Calculated properties

| Crystal | Space group | experiment | Theory | Remark | Calculated band gap Eg [eV] |
|---|---|---|---|---|---|
| YPtB4 | I4/mmm | - | DFT-r2SCAN | - | 0.00 |
| PdBiO3 | P2_1/m | - | DFT-HSE06 | - | 1.42 |
| MnCuAu5 | P4/mmm | - | DFT-r2SCAN | - | 0.00 |
| Sr2PdBr | P21/m | - | r2SCAN+rVV10 | - | 0.00 |
| PbGe2O6 | P-31m | - | DFT-HSE06 | - | 1.65 |
| UIn2SrSe4 | P2/m | - | r2SCAN+rVV10 | - | 0.39 |
| IrCeH6 | R-3m | - | DFT-HSE06 | - | 3.36 |
| Sr9As4S15 | R3m | - | DFT-HSE06 | - | 2.78 |
| Rh4Sb3As | Pm | - | DFT-HSE06 | - | 0.00 |
| C8H12O6P2 | P21/c | - | DFT-HSE06 | - | 5.51 |
| CaAl2S4 | Fddd | optical gap = 4.83 eV (at 13 K, by optical absorption, on a single crystal) | DFT-HSE06 | - | 4.58 |
| LiAg3Pd3O8 | C2/m | - | DFT-HSE06 | - | 1.21 |
| Na2MgPdH6 | P4/mmm | - | DFT-r2SCAN | - | 0.00 |
| AuIn | Cmcm | AuIn (phase not stated): band gap = 0 eV (a metal, no gap) | DFT-HSE06 | - | 0.00 |
| AgCuS (copper silver sulfide) | Pnma | AgCuS (room-temperature orthorhombic (beta), Cmc21): band gap = 0.9 eV (optical diffuse reflectance) | DFT-HSE06 | - | 1.22 |
| V2PaLaO8 | I-4 | - | DFT-HSE06 | - | 1.53 |
| Nb2CuLaO7Cl | P4/mmm | - | DFT-HSE06 | - | 2.52 |
| Tl3InO6 | R-3 | - | DFT-HSE06 | - | 0.79 |
| NaYCdF6 | P3 | - | DFT-HSE06 | - | 7.47 |
| Bi5LaO9 | Cm | - | DFT-HSE06 | - | 2.28 |
| CdYbK2As2 | P-4m2 | - | r2SCAN+rVV10 | - | 0.18 |
| CoMgSrF6 | P-31c | - | DFT-HSE06 | - | 5.23 |
| Zn3AuIr2Zr3 | P-62m | - | DFT-r2SCAN | - | 0.00 |
| NaCuRe2O8 | C2/m | - | DFT-HSE06 | - | 2.15 |
| CrY2O6 | C2/c | - | DFT-HSE06 | - | 3.14 |
| C12H16FeN2O8 | P-1 | - | r2SCAN+rVV10 | - | 0.92 |
| Na3SmSc2Te6 | C2/m | - | DFT-HSE06 | 4f levels left out | 1.51 |
| Gd2Ti2O7 (gadolinium titanate) | Fd-3m | band gap = 3.5 eV (cubic pyrochlore) | DFT-HSE06 | - | 4.42 |
| Sc8CTe4Se3 | R-3m | - | DFT-HSE06 | - | 0.00 |
| NbRb2I4Cl2 | C2/m | - | DFT-HSE06 | - | 1.69 |
| TlBSe4 | C2/c | - | r2SCAN+rVV10 | - | 1.32 |
| YbAG (ytterbium aluminium garnet) | - | - | DFT-HSE06 | - | 5.05 |